With PBEsol, we obtain for LaFeIrSn2 (I-4m2) (remark: not the ground state) a volume of 21.4 Å³/atom.

With rVV10, we obtain for triclinic C$_{5}$H$_{4}$P$_{2}$O$_{3}$Se$_{2}$ (P$\bar{1}$) (under 2 GPa) an electron effective mass of 2.13 m_e.

Calculations on monoclinic AlI$_{4}$O$_{12}$Rb (C2) with MACE-MPA-0 (machine-learned potential) yield a lowest optical phonon at the zone centre (negative if imaginary) of -59.96 cm⁻¹.

With PET-OMat-S (machine-learned potential), we obtain for hexagonal AlC$_{2}$GeMo$_{4}$ (P$\bar{6}$m2) (biaxially strained by -1.2% in the (10$\bar{1}$0) plane) a volume of 13.2 Å³/atom.

Calculations on BePb4S5 (R-3m) with r2SCAN yield a theoretical band gap of 0.00 eV.

Calculations on tetragonal CuS$_{2}$Sc (P$\bar{4}$m2) with r2SCAN yield a volume of 20.9 Å³/atom. Experimentally, CuS2Sc (P3m1) has a volume of 18.40 Å³/atom (diffraction).

With LDA, we obtain for yttrium aluminum garnet (YAG) a theoretical band gap of 4.34 eV. In the lab, it shows a band gap of 8.0 eV.

Calculations on tetragonal NbRh$_{6}$Ta (P4/mmm) (biaxially strained by -3% in the (001) plane) with PBEsol yield a volume of 13.8 Å³/atom.

Calculations on Ag3PS4 (I-42m) (-1% biaxial strain in the (001) plane) with HSE06 yield a theoretical band gap of 2.22 eV. Experimentally, unstrained Ag3PS4 (Pmn21) has a band gap of 2.43 eV (powder, diffuse reflectance).

With r²SCAN+SOC, we obtain for Hf2MnIn (P4/mmm) a theoretical band gap of 0.00 eV.

Calculations on rhombohedral Al$_{2}$BaO$_{6}$Zr (R$\bar{3}$) with PBEsol yield an electron effective mass of 0.61 m_e.

With MACE-MPA-0 (machine-learned potential), we obtain for Ba3ZrTiRuO9 (Amm2) a formation energy of -2.83 eV/atom.

With HSE06, we obtain for monoclinic AlO$_{4}$W (C2/m) (biaxially strained by +2% in the (100) plane) a lattice constant a of 8.931 Å, a lattice constant b of 5.829 Å, a lattice constant c of 4.647 Å, a density of 7.552 g/cm³, a mean distance to the nearest neighbour of 1.906 Å and a shortest distance from W to its first shell of neighbours of 1.907 Å. Experimentally, AlO4W (C2/m) has a = 9.069, b = 5.705, c = 4.541 Å (X-ray diffraction, on the paper's own axes). Experimentally, unstrained AlO4W (C2/m) has a density of 7.69 g/cm³ (single crystal).

With PET-OMat-S (machine-learned potential), we obtain for V11Mn (Immm) (remark: without LO-TO splitting) a highest zone-center phonon of 279 cm-1.

With r2SCAN, we obtain for orthorhombic AgAl$_{8}$Ir$_{2}$Ni$_{2}$Pt$_{3}$ (Amm2) a volume of 13.7 Å³/atom.

With PET-OMAD-S (machine-learned potential), we obtain for rhombohedral AsGa$_{2}$In$_{2}$Sb$_{3}$ (R$\bar{3}$m) (uniaxial strain ε = -2.25% along [0001]) a volume of 23.9 Å³/atom.

With LAK, we obtain for tetragonal Pb$_{4}$S$_{3}$Se$_{2}$Sn (I4/mmm) a theoretical band gap of 0.66 eV.

With PBEsol, we obtain for tetragonal CuFe$_{2}$Ru$_{9}$ (P4/mmm) (biaxially strained by -0.75% in the (001) plane) a lattice constant a of 3.677 Å, a lattice constant c of 11.23 Å, a density of 11.87 g/cm³, a mean distance to the nearest neighbour of 2.579 Å, a shortest distance from Ru to its first shell of neighbours of 2.559 Å and a longest distance from Ru to its first shell of neighbours of 2.667 Å.

Calculations on monoclinic AgAu$_{2}$CsSe$_{2}$ (C2/m) with LDA (remark: doubtful) yield an electron effective mass of 0.41 m_e.

Calculations on tetragonal Fe$_{2}$Ga$_{4}$Sc (I4/mmm) with PBEsol yield an orbital moment of the most magnetic element of 0.045 μB, a Poisson's ratio (Hill average) of 0.280, a longitudinal speed of sound in a polycrystal of 5.393 km/s, a transverse speed of sound in a polycrystal of 2.982 km/s and an elastic Debye temperature of 409.5 K.

With r²SCAN+rVV10, we obtain for trigonal SeTe$_{7}$V$_{4}$ (P3m1) (with the lattice vectors of Mo$_{4}$SeTe$_{7}$) a magnetic moment of 0.33 μB/atom.

With OFR2, we obtain for WRu4 (I4/m) a density of states within about 0.2 eV of the Fermi level of 1.023 states/eV per atom.

With HSEsol, we obtain for orthorhombic Bi$_{2}$CdMgNaRb (Pmm2) (remark: doubtful: the gap is so narrow that the bands may be crossed or inverted) a theoretical smallest direct gap of 0.160 eV.

Calculations on CTe2 (R-3c) (at 1 GPa) with r²SCAN+D3(BJ) yield a volume of 31.1 Å³/atom.

With HSE06, we obtain for rhombohedral AgAl$_{4}$ (R$\bar{3}$m) a density of states within about 0.2 eV of the Fermi level of 0.252 states/eV per atom.

With PBEsol, we obtain for a sheet of GeBiSbTe4 (remark: doubtful) a hole mass (harmonic mean over directions) of 0.431 m_e.

With MEAM (force field), we obtain for trigonal Cu$_{2}$Ni$_{7}$ (P$\bar{3}$1m) (under 12 GPa) a volume of 10.5 Å³/atom.

Calculations on W4Fe5Ge (P4/mmm) with LDA yield a theoretical band gap of 0.00 eV.

With PBEsol, we obtain for monoclinic copper germanium selenide (Cu$_{2}$GeSe$_{3}$) (Cc) (+2.4% shear deformation between [100] and [010]) an energy relative to the unstrained cell of 1.256 meV/atom and a shear stress of 0.790 GPa.

Calculations on cubic Ag$_{3}$Se$_{4}$Te (Pm$\bar{3}$m) (C2/m atomic arrangement with 50% mixed pairs) with r2SCAN yield a formation energy of -0.06 eV/atom.

With r2SCAN, we obtain for SrGaAlS4 (P4/nbm) a formation energy of -1.54 eV/atom.

With r2SCAN, we obtain for Cu2GaAlO4 (P-3m1) an electron effective mass of 0.56 m_e.